With r2SCAN, we obtain for half-Heusler LuNiSb [F-43m] a volume of 20 Å3/atom. Experimentally, LuNiSb (F-43m) has a volume of 20.04 Å³/atom (diffraction).
With r2SCAN, we obtain for ZnSrAsF [P4/nmm, no. 129] a volume of 19 Å3/atom.
With r2SCAN, we obtain for the (112) surface of LaOsGe3 [I4mm] a surface formation energy of 1.3 J m⁻².
Calculations on LuYO$_4$ [Cm, no. 8] (temperature: 300) with Boltzmann equation in PET-MAD, on a structure that the potential relaxed and DFT didn't yield a Tr(κ$_L$)/3 at room temperature (BTE, ML interatomic potential) of 12.69 W/m·K, a κ$_L$ along the highest-κ$_L$ direction (BTE, MLIP, 300 K) of 14.42 W/m·K, a lowest directional lattice thermal conductivity at room temperature from the Boltzmann transport equation with a machine-learning interatomic potential of 9.93 W/m·K, a lattice thermal conductivity anisotropy ratio κ$_{max}$/κ$_{min}$ at room temperature (BTE, machine-learned potential) of 1.45, a direction-averaged LTC in the isotopically pure limit at room temperature (MLP-based phonon BTE) of 12.70 W/m·K and an average phonon linewidth-to-frequency ratio at room temperature from the Boltzmann transport equation with a machine-learned interatomic potential of 1.40 %.